First-principles data

Task: estimate the DFT-r2SCAN result for NbNi3 [Pmmn].
Answer: incompressibility 231 GPa

Q: What does DFT-r2SCAN give for Cs2RbLuH6 [I4/m, No. 87]?
A: The shear elastic modulus is 10 GPa and the modulus of elasticity in tension is 26 GPa.

Task: estimate the r2SCAN0 result for Ba26YPO26 [Fm-3m, No. 225].
Answer: E_f -2.7 eV per atom

Q: What does a hybrid's calculation of manganese's light (HSE06 ΔSCF on r2SCAN+U's structure, scaled to measurement) give for calcite CaCO3?
A: The photon energy of Mn(II) emission is 2.04 eV.